Q: What does HSE06+D3 give for PtS3Se3Sn2 (space group P3m1, no. 156) (under 3 GPa pressure)?
A: The lattice constant a is 3.662 Å, the lattice constant c is 16.39 Å, the density is 6.678 g/cm³, the mean distance to the nearest neighbour is 2.533 Å, the shortest distance from Pt to its first shell of neighbours is 2.406 Å and the longest distance from Pt to its first shell of neighbours is 2.468 Å.

Q: What does GGA-PBEsol give for CdF8Mg3 (space group Cmmm, no. 65) (-1.5% equibiaxial strain in (100))?
A: The lattice constant a is 6.738 Å, the lattice constant b is 6.668 Å, the lattice constant c is 6.254 Å, the density is 3.987 g/cm³, the mean distance to the nearest neighbour is 2.001 Å and the shortest distance from Mg to its first shell of neighbours is 1.976 Å.

Q: What does r²SCAN give for CaCu2S4Ti (space group I222, no. 23) (under 3 GPa pressure)?
A: The lattice constant a is 6.082 Å, the lattice constant b is 6.568 Å, the lattice constant c is 7.460 Å, the density is 3.826 g/cm³, the mean distance to the nearest neighbour is 2.326 Å and the mean distance from the Ca site to its 8 nearest neighbours is 2.990 Å.

Q: What does HSE give for HgS3Se2Zn4 (space group Imm2, no. 44) (-1.2% equibiaxial strain in (100))?
A: The lattice constant a is 4.011 Å, the lattice constant b is 3.925 Å, the lattice constant c is 27.97 Å, the density is 5.402 g/cm³, the mean distance to the nearest neighbour is 2.400 Å and the shortest distance from Zn to its first shell of neighbours is 2.350 Å.

Q: What does r²SCAN give for VCo3 (space group Pm-3m) (+1% biaxial strain in the (111) plane)?
A: The lattice constant a is 3.495 Å, the density is 8.860 g/cm³, the mean distance to the nearest neighbour is 2.459 Å, the shortest distance from Co to its first shell of neighbours is 2.459 Å, the longest distance from Co to its first shell of neighbours is 2.483 Å and the strain normal to the (111) plane is -0.463 %.
In experiments on unstrained VCo3 (Pm-3m), a = 3.562 Å (polycrystal, X-ray diffraction).

Q: What does GGA-PBEsol give for β-CrO4P (space group Cmcm, no. 63) (spin-unpolarized)?
A: The lattice constant a is 5.381 Å, the lattice constant b is 7.831 Å, the lattice constant c is 5.465 Å, the density is 4.238 g/cm³ and the mean distance to the nearest neighbour is 1.603 Å.
Experimentally, CrO4P (Cmcm) has a = 5.165, b = 7.75, c = 6.131 Å (on the paper's own axes).

Task: estimate the r2SCAN+D3(BJ) result for C12H6N2O2S2 (space group P21/c) (at 6 GPa).
Answer: lattice constant a 7.329 Å, lattice constant b 4.446 Å, lattice constant c 15.07 Å, density 2.082 g/cm³, mean distance to the nearest neighbour 1.220 Å and shortest distance from H to its first shell of neighbours 1.026 Å
Measurements on C12H6N2O2S2 (P21/c) find a = 8.236 Å (single crystal, 171 K, single-crystal X-ray diffraction, on the paper's own axes).

Q: What does HSE give for KAlSe2 (space group I4/mcm) (+1.2% biaxial strain in the (001) plane)?
A: The lattice constant a is 8.218 Å, the lattice constant c is 6.423 Å, the density is 3.431 g/cm³, the mean distance to the nearest neighbour is 2.615 Å, the shortest distance from K to its first shell of neighbours is 3.211 Å and the longest distance from K to its first shell of neighbours is 3.497 Å.

Q: What does HSE give for Ba3Mg2O14Si4Sr (space group Cm, no. 8) (under uniaxial strain of +3% in the [010] direction)?
A: The lattice constant a is 11.43 Å, the lattice constant b is 11.96 Å, the lattice constant c is 5.299 Å, the density is 4.056 g/cm³, the mean distance to the nearest neighbour is 1.826 Å and the shortest distance from Ba to its first shell of neighbours is 2.643 Å.

Task: estimate the HSE06+D3 result for Hf2S6Se4Sn3 (space group P3m1, no. 156) (under 2 GPa pressure).
Answer: lattice constant a 3.662 Å, lattice constant c 29.25 Å, density 5.971 g/cm³, mean distance to the nearest neighbour 2.574 Å, shortest distance from Se to its first shell of neighbours 2.649 Å and longest distance from Se to its first shell of neighbours 2.652 Å

Task: estimate the HSE result for AsGa4In3P6 (space group R3m, no. 160) (+3% equibiaxial strain in (0001)).
Answer: lattice constant a 4.136 Å, lattice constant c 68.11 Å, density 4.364 g/cm³, mean distance to the nearest neighbour 2.447 Å, shortest distance from Ga to its first shell of neighbours 2.363 Å and longest distance from Ga to its first shell of neighbours 2.511 Å

Task: estimate the r²SCAN result for AlPt5 (space group Cmmm, no. 65).
Answer: lattice constant a 3.901 Å, lattice constant b 11.71 Å, lattice constant c 3.923 Å, density 18.58 g/cm³ and mean distance to the nearest neighbour 2.713 Å

Task: estimate the r²SCAN result for Ag5MgSr (space group I-4m2, no. 119) (-1% equibiaxial strain in (001)).
Answer: lattice constant a 7.192 Å, lattice constant c 5.528 Å, density 7.565 g/cm³, mean distance to the nearest neighbour 2.830 Å, shortest distance from Mg to its first shell of neighbours 2.764 Å and longest distance from Mg to its first shell of neighbours 2.949 Å

Task: estimate the r²SCAN result for alpha-NbPt3 (+0.5% equibiaxial strain in (001)).
Answer: lattice constant a 4.613 Å, lattice constant b 5.600 Å, lattice constant c 4.877 Å, density 17.87 g/cm³, mean distance to the nearest neighbour 2.782 Å and shortest distance from Pt to its first shell of neighbours 2.782 Å
In the lab, NbPt3 (Pmmn) shows a = 4.564, b = 5.534 Å (cell quoted from ICSD 645212, on the paper's own axes).

Q: What does r²SCAN give for BiLaSbY (space group R3m, no. 160)?
A: The lattice constant a is 4.556 Å, the lattice constant c is 22.27 Å, the density is 6.949 g/cm³ and the mean distance to the nearest neighbour is 3.183 Å.

Q: What does r²SCAN give for NbVMo4 (space group P21/m) (+2.4% biaxial strain in the (001) plane)?
A: The lattice constant a is 2.798 Å, the lattice constant b is 4.544 Å, the lattice constant c is 15.08 Å, the density is 9.141 g/cm³, the mean distance to the nearest neighbour is 2.647 Å and the shortest distance from Nb to its first shell of neighbours is 2.725 Å.

Q: What does HSE give for HgS2Se2Zn3 (space group R3m, no. 160) (+1% equibiaxial strain in (0001))?
A: The lattice constant a is 4.036 Å, the lattice constant c is 39.52 Å, the density is 5.530 g/cm³, the mean distance to the nearest neighbour is 2.420 Å, the shortest distance from S to its first shell of neighbours is 2.344 Å and the longest distance from S to its first shell of neighbours is 2.432 Å.

Q: What does HSE give for Al4Ga3InN8 (space group P3m1, no. 156) (under 12 GPa pressure)?
A: The lattice constant a is 3.122 Å, the lattice constant c is 20.36 Å, the density is 5.255 g/cm³, the mean distance to the nearest neighbour is 1.882 Å, the shortest distance from N to its first shell of neighbours is 1.835 Å and the longest distance from N to its first shell of neighbours is 2.026 Å.

Q: What does HSE give for Cu6TaVTe8 (space group P-4m2) (+3% biaxial strain in the (110) plane)?
A: The lattice constant a is 8.541 Å, the lattice constant c is 6.168 Å, the density is 6.036 g/cm³, the mean distance to the nearest neighbour is 2.589 Å, the shortest distance from Ta to its first shell of neighbours is 2.637 Å and the longest distance from Ta to its first shell of neighbours is 3.084 Å.

Task: estimate the r²SCAN result for AgSbTl2 (space group Amm2, no. 38) (under 1 GPa pressure).
Answer: lattice constant a 4.743 Å, lattice constant b 5.921 Å, lattice constant c 8.059 Å, density 9.367 g/cm³, mean distance to the nearest neighbour 2.874 Å and shortest distance from Sb to its first shell of neighbours 2.750 Å

Task: estimate the HSE result for RhSnTe (space group P21/c, no. 14) (under 0.5 GPa pressure).
Answer: lattice constant a 6.668 Å, lattice constant b 6.596 Å, lattice constant c 6.758 Å, density 8.787 g/cm³, mean distance to the nearest neighbour 2.613 Å and shortest distance from Rh to its first shell of neighbours 2.593 Å

Q: What does r2SCAN+D3(BJ) give for HfS3Se3Zr2 (space group Cm, no. 8) (+1.6% equibiaxial strain in (001))?
A: The lattice constant a is 19.59 Å, the lattice constant b is 3.775 Å, the lattice constant c is 5.972 Å, the density is 5.220 g/cm³, the mean distance to the nearest neighbour is 2.601 Å and the shortest distance from Zr to its first shell of neighbours is 2.572 Å.

Task: estimate the r2SCAN+rVV10 result for C2O4Sn (space group C2/c, no. 15) (-1.5% equibiaxial strain in (001)).
Answer: lattice constant a 10.10 Å, lattice constant b 5.311 Å, lattice constant c 8.083 Å, density 3.796 g/cm³, mean distance to the nearest neighbour 1.399 Å and shortest distance from Sn to its first shell of neighbours 2.249 Å
Measurements on C2O4Sn (C2/c) find a = 10.35, b = 5.49, c = 8.21 Å (powder X-ray diffraction, on the paper's own axes).

Q: What does HSE give for YbAsO4 (space group I41/amd) (-1.5% uniaxial strain along [001])?
A: The lattice constant a is 6.987 Å, the lattice constant c is 6.128 Å, the density is 6.927 g/cm³, the mean distance to the nearest neighbour is 1.780 Å, the shortest distance from Yb to its first shell of neighbours is 2.258 Å and the longest distance from Yb to its first shell of neighbours is 2.345 Å.
Experiment gives unstrained YbAsO4 (I41/amd) a = 6.971, c = 6.24 Å (diffraction).

Task: estimate the r²SCAN result for S3Ti2 (space group R-3, no. 148) (under uniaxial strain of -1.5% in the [11-20] direction).
Answer: lattice constant a 5.934 Å, lattice constant c 17.41 Å, density 3.634 g/cm³, mean distance to the nearest neighbour 2.441 Å, shortest distance from S to its first shell of neighbours 2.434 Å and longest distance from S to its first shell of neighbours 2.464 Å
Experimentally, unstrained S3Ti2 (hexagonal) has a density of 3.71 g/cm³ (theoretical density).

Q: What does r²SCAN give for Co3Ni3Ru (space group R3m, no. 160) (+1.5% equibiaxial strain in (0001))?
A: The lattice constant a is 2.565 Å, the lattice constant c is 42.46 Å, the density is 9.348 g/cm³, the mean distance to the nearest neighbour is 2.480 Å, the shortest distance from Ni to its first shell of neighbours is 2.463 Å and the longest distance from Ni to its first shell of neighbours is 2.565 Å.

Task: estimate the GGA-PBE result for Co4DyPb4Sn2 (space group I-42m, no. 121).
Answer: lattice constant a 6.777 Å and lattice constant c 9.851 Å

Task: estimate the HSE result for ScCsSe2O8 (space group P-3m1).
Answer: lattice constant a 5.528 Å, lattice constant c 8.785 Å, density 3.312 g/cm³ and mean distance to the nearest neighbour 1.807 Å

Task: estimate the HSE result for CsN2Sb (space group Fd-3m, no. 227) (under 1 GPa pressure).
Answer: lattice constant a 8.839 Å, density 5.439 g/cm³, mean distance to the nearest neighbour 2.351 Å, shortest distance from N to its first shell of neighbours 1.914 Å, longest distance from N to its first shell of neighbours 1.914 Å and change in volume -0.972 %

Task: estimate the r²SCAN result for Al3As4Ga4P3 (space group Imm2, no. 44).
Answer: lattice constant a 3.948 Å, lattice constant b 3.949 Å, lattice constant c 39.02 Å, density 4.108 g/cm³ and mean distance to the nearest neighbour 2.408 Å

Task: estimate the r²SCAN result for C4HfTaW2 (space group C2/m, no. 12).
Answer: lattice constant a 10.40 Å, lattice constant b 3.138 Å, lattice constant c 5.491 Å, density 14.56 g/cm³, mean distance to the nearest neighbour 2.183 Å and β of the conventional cell 99.40 °

Task: estimate the HSE result for Pt8S7Se (space group P1, no. 1).
Answer: lattice constant a 6.447 Å, lattice constant b 6.483 Å, lattice constant c 6.635 Å, density 11.16 g/cm³, mean distance to the nearest neighbour 2.322 Å and shortest distance from S to its first shell of neighbours 2.298 Å